Calculated properties

ordered In<sub>0.125</sub>Ga<sub>0.875</sub>Se<sub>0.75</sub>S<sub>0.25</sub> (P3m1), cadmium incorporated on the indium sublattice (CdIn), site fraction 1/4
functional: r²SCAN+D3(BJ)
lattice constant a: 3.741 Å
lattice constant c: 31.92 Å
mean distance from the doped site to its 4 nearest neighbours: 2.603 Å
change in volume per atom: -0.728 %

Mg<sub>2</sub>AgGaSe<sub>4</sub> (I-42m)
functional: PBEsol
elastic constant C33: 62.53 GPa
elastic constant C44: 21.83 GPa
Poisson's ratio (Hill average): 0.361
longitudinal speed of sound in a polycrystal: 4.085 km/s
transverse speed of sound in a polycrystal: 1.904 km/s
elastic Debye temperature: 217.7 K

YP<sub>5</sub> (P2<sub>1</sub>/m), (001) facet, t<sub>film</sub> = 15.5 Å
functional: LDA
work function: 4.10 eV

Nb<sub>3</sub>VCr<sub>2</sub>Co<sub>2</sub> (I4mm)
functional: PET-OMat-S (machine-learned potential)
transverse speed of sound in a polycrystal: 2.619 km/s
elastic Debye temperature: 363.9 K

ScInAl (P-6m2), neutral indium antisite on the scandium site (InSc), 36-atom host supercell
functional: r²SCAN
density of states within about 0.4 eV of the Fermi level: 0.417 states/eV per atom

LiYB<sub>4</sub>H<sub>16</sub> (P-42m), neutral hydrogen vacancy defect (VH) (site 1 of 3), 44-atom supercell, referenced to the pure elements
functional: LDA
remark: doubtful: it includes the strain energy of another functional's geometry
formation energy: 2.26 eV

YZrAs (I4/mmm), neutral yttrium interstitial (Y<sub>i</sub>), 30-atom host supercell
functional: r²SCAN
largest shift of a host atom: 0.396 Å

BiAlF<sub>6</sub> (R-3), tin incorporated on the bismuth sublattice (SnBi), site fraction 1/4
functional: HSE06
computed widest gap near the Fermi level: 3.100 eV
computed gap between filled and empty levels: 1.643 eV
net spin moment of the cell: 1 μB
largest spin moment on one atom: 0.318 μB

Li<sub>2</sub>PtH<sub>6</sub> (Fm-3m)
functional: M05-2X
computed widest gap near the Fermi level: 6.188 eV
computed gap between filled and empty levels: 6.188 eV

TiRuZn (I4mm), neutral zinc antisite on the ruthenium site (ZnRu), 27-atom supercell, referenced to the pure elements
functional: r²SCAN+SOC
remark: doubtful: it includes the strain energy of another functional's geometry
formation energy: 1.68 eV

Pt<sub>2</sub>AuAg<sub>3</sub> (P-3m1), (0001) facet, t<sub>film</sub> = 21.2 Å
functional: GAM
remark: doubtful
density of states within about 0.2 eV of the Fermi level: 0.351 states/eV per atom

In<sub>7</sub>N<sub>3</sub>P<sub>3</sub>As (Cm)
functional: PBEsol
remark: doubtful: it relaxed to a cell whose proportions differ from the given one's by over 8%
density of states within about 0.4 eV of the Fermi level: 0.049 states/eV per atom

ordered WSe<sub>0.5</sub>Te<sub>1.5</sub> (P2/m), two-dimensional (2D) nanosheet, N = 2 layers
functional: r²SCAN+rVV10
mean distance to the nearest neighbour: 2.627 Å
height between the outermost atoms: 10.57 Å
mean spacing of the layers: 6.929 Å

Y<sub>2</sub>Ge<sub>2</sub>O<sub>7</sub> (C2/m)
functional: MACE-MPA-0 (machine-learned potential)
volume: 14.5 Å³ per atom
experiment: Y2Ge2O7 (P41212): volume = 13.02 Å³/atom (diffraction)

CdSbP (C2), (100) facet, t<sub>film</sub> = 6.6 Å
functional: r²SCAN
ionization energy: 4.60 eV

Sn2TiS4TeSe (Cm)
functional: rMS-RPBEl
remark: doubtful: it includes the strain energy of another functional's geometry
formation energy: -0.49 eV per atom

Ag4In (R-3m), (0001) surface, 11.7 Å film
functional: mBEEF
remark: doubtful
density of states within about 0.2 eV of the Fermi level: 0.366 states/eV per atom

Ca<sub>2</sub>Ag (Pnma)
functional: r²SCAN
volume: 33.2 Å³ per atom

2H-WTe<sub>2</sub>, aluminum incorporated on the tungsten sublattice (AlW), site fraction 1/8
functional: PBEsol
remark: doubtful: it includes the strain energy of another functional's geometry
substitution energy: 1.35 eV

LaCo<sub>2</sub>As<sub>2</sub> (I4/mmm), (101) facet, t<sub>film</sub> = 11.2 Å
functional: optB86b-vdW
remark: doubtful: it includes the strain energy of another functional's geometry
surface energy: 1.26 J/m²

NiAl<sub>2</sub>O<sub>4</sub> (I4<sub>1</sub>/amd), boron incorporated on the nickel sublattice (BNi), site fraction 1/4
functional: PBEsol
substitution energy: -2.04 eV

Ba<sub>2</sub>SrAu<sub>6</sub> (P-31m), neutral oxygen interstitial defect (O<sub>i</sub>), 27-atom supercell, referenced to the pure elements
functional: HSE06
remark: doubtful: it includes the strain energy of another functional's geometry
formation energy: -1.83 eV

ordered FrBr<sub>0.4</sub>I<sub>0.6</sub> (C2/m), (110) facet, t<sub>film</sub> = 15.2 Å
functional: r²SCAN
surface energy: 0.19 J/m²

Ru2Co3 (P3m1)
functional: HSE06
remark: doubtful: the run may have ended in a false, metastable or unconverged electronic or spin state
density of states within about 0.4 eV of the Fermi level: 0.451 states/eV per atom
spin polarisation near the Fermi level: -13.58 %
largest spin moment on one atom: 2.163 μB

Hf<sub>5</sub>WCu<sub>2</sub> (Fmmm)
functional: LDA
density of states within about 0.4 eV of the Fermi level: 0.993 states/eV per atom

α-BiSeO<sub>3</sub>Cl, neutral oxygen interstitial (O<sub>i</sub>), 24-atom supercell, referenced to the pure elements
functional: PBEsol
formation energy: 0.45 eV

PuH<sub>3</sub> (P6<sub>3</sub>/mmc), yttrium incorporated on the plutonium sublattice (YPu), site fraction 1/6
functional: HSE06
remark: not the ground state
density of states within about 0.4 eV of the Fermi level: 0.019 states/eV per atom
net spin moment of the cell: 25 μB
largest spin moment on one atom: 4.059 μB

Pd<sub>4</sub>Cu<sub>3</sub>Ga<sub>2</sub>, (10-10)-oriented slab, roughly 7 angstroms thick, using the ordered phase's crystallographic axes, outermost copper atoms replaced by manganese
functional: PBEsol
remark: doubtful
spin polarisation near the Fermi level: -7.31 %

Sc<sub>3</sub>Fe<sub>4</sub>Ge<sub>2</sub>Si<sub>2</sub> (Immm), neutral scandium antisite on the germanium site (ScGe), 33-atom supercell, referenced to the pure elements
functional: vdW-DF2
remark: not the ground state; doubtful: it includes the strain energy of another functional's geometry
formation energy: 1.65 eV

TaMoN (P4/nmm), Sb substituting for Mo, 6.25% Sb
functional: PBEsol
density of states within about 0.4 eV of the Fermi level: 0.286 states/eV per atom

Hf<sub>2</sub>Ti<sub>2</sub>VN<sub>5</sub> (R-3m), neutral hafnium antisite on the vanadium site (Hf<sub>V</sub>), 40-atom supercell, referenced to the pure elements
functional: PET-MAD-S 1.6 (machine-learned potential)
formation energy: -1.35 eV

SrAu<sub>2</sub>ZnSn (I-4m2), (100) facet, t<sub>film</sub> = 4.4 Å
functional: r²SCAN
surface energy: 0.83 J/m²